When Zn2Sn3O8 in P6_3mc, no. 186 is calculated with HSE06, the formation energy is -1.56 eV per atom.
When ordered VTe0.0625Se0.9375 in Fmm2, no. 42 is calculated with HSE06, the computed band-gap energy is 2.33 eV.
When AuW7Se16 in Cm is calculated with HSE06, the computed band-gap energy is 0.00 eV.
When Y12Re5C15 in P-62m, no. 189 is calculated with r²SCAN, the shear modulus G is 76 GPa and the E is 193 GPa.
We ran r²SCAN on a dilute V solute in β-ZrSi in Cmcm and found that its vanadium heat of solution is -0.01 eV, its enthalpy of solution of V at saturation is 1.23 eV and its ΔV_rel(V) is -8.2 Å^3.
We ran HSE06 on RaAg2GeS4 in I-42m, no. 121 and found that its computed direct gap Eg^dir is 2.38 eV.
We ran r²SCAN on Ta3Ge2 in P4/mbm, no. 127 and found that its average energy of a set of vacancies is 0.61 eV.
We ran r²SCAN on Ag2HfTe3 in C2/m and found that its clamped-ion permittivity ε∞ computed with the r2SCAN functional is 11.66.
We ran r²SCAN+rVV10 on ZrAuIn in P-62m and found that its formation energy is -0.52 eV per atom.
We ran RPBE on Zr2Co2Zn (1 1 2) in Immm, no. 71 (remark: on (112), next to Co and Zr, at a higher saddle than the lowest, with the bond at 1.20 Å) and found that its N2 dissociation TS energy (RPBE) is 0.117 eV.
We ran PBEsol ΔSCF, scaled to measurement on NaYSe2 in R-3m, no. 166 and found that its estimated position of the lowest-energy 4f–5d absorption of trivalent cerium is 2.70 eV.
When Cd3GaSbTe3 in R3m is calculated with G₀W₀@r²SCAN (with r²SCAN's spin-orbit coupling added), the computed direct QP gap (G₀W₀+SOC) is 0.85 eV and the computed energy of the minimum direct gap above Eg in G₀W₀ with SO coupling is 0.00 eV.
When Mg14HgFeSi8O32 in P-1, no. 2 is calculated with r²SCANh, the computed Eg (with SOC) is 2.55 eV, the crystal density is 3.77 g/cm³ and the E_hull (compound itself excluded from the hull) is 44 meV per atom.
We ran r²SCAN on WRh2Zn in P4/mmm, no. 123 and found that its formation energy is -0.35 eV per atom.
When K2NdBr5 in Pnma is calculated with r²SCAN+rVV10 (remark: 4f moments left out), the magnetic moment is 0.00 μ_B/atom.
When Sr3Rh2Sb3 (0 0 1) in Cmcm, no. 63 is calculated with r²SCAN+rVV10, the E_surf is 0.69 J m-2.
We ran r²SCAN on Pt3Ge (1 1 2) in I4/mcm, no. 140 and found that its work function φ is 5.09 eV.
We ran RPBE on Bi2InS4 in R-3m, no. 166 (remark: on (0001)) and found that its double-layer capacitance (RPBE) is 12.2 μF/cm² and its zero-charge potential calculated with the RPBE functional is 0.01 V.
We ran r²SCAN on Rh2Zn2B in Cmcm and found that its crystal density is 9.35 g/cm³, its E_hull (compound itself excluded from the hull) is -6 meV per atom, its cohesive energy of the solid is 4.45 eV per atom and its DOS at the Fermi level is 0.29 per eV per atom.
When Y2N (10-14) in R-3m, no. 166 is calculated with r²SCAN, the work function φ is 2.75 eV.
When CaHfRh4Si4 in P4/mmm, no. 123 is calculated with r²SCAN, the formation energy is -1.00 eV per atom.
We ran GGA-PBEsol on Zr26FeP27 in Fm-3m and found that its atomic volume is 17.8 Å³ per atom.
When 1T-HfSe2 in P-3m1, no. 164 is calculated with rev-vdW-DF2, the magnetic moment is 0.00 μ_B/atom.
When Ca2NiScPO3 in P4/nmm, no. 129 is calculated with r²SCAN, the magnetic moment is 0.00 μ_B/atom.